* mercury(II) arsenate (Hg3(AsO4)2) [P21/c, no. 14]: HSE06 calculated band gap 2.63 eV
* GdRb3Br6 [C2, no. 5]: HSE06 calculated band gap 5.63 eV
* Be2GeSiN4 [I-4, no. 82]: DD-r2SCANH with spin-orbit coupling calculated band gap 5.57 eV
* Rb3AuSn4 [Pmmn]: HSE06 calculated band gap 0.91 eV
* CaAsP2 [P-1, no. 2]: HSE06 calculated band gap 0.36 eV
* ZnTiN2 [Pna21]: r2SCANh calculated band gap 3.43 eV
* NaCl-type magnesium selenide: G0W0 with spin-orbit coupling calculated band gap 3.42 eV [experiment: MgSe (zinc blende, F-43m): band gap 4.05 eV (300 K)]
* Ag3AsSe4 [Pmn21, no. 31]: HSE06 calculated band gap 0.92 eV
* CuAu-type In0.5Ga0.5P: HSE06 calculated band gap 1.82 eV [experiment: In0.5Ga0.5P (alloy, F-43m): band gap 1.9 eV (298 K, direct, random alloy (disordered Ga/In))]
* Bi2Al4O9 [Pbam]: HSE06 calculated band gap 4.10 eV
* GaInCu2S4 [I-42m, no. 121]: r2SCANh calculated band gap 1.30 eV
* SnMnF6 [R-3, no. 148]: r2SCAN calculated band gap 2.20 eV
* BeSiAsP [I212121, no. 24]: HSE06 calculated band gap 1.52 eV
* P2Te2O9 [Cc, no. 9]: HSE06 calculated band gap 5.07 eV [experiment: band gap 4.3 eV]
* Al4Pr3LaO12 [R32, no. 155]: HSE06 (remark: 4f levels left out) calculated band gap 5.41 eV
* TiSrTeO6 [P312, no. 149]: HSE06 calculated band gap 4.39 eV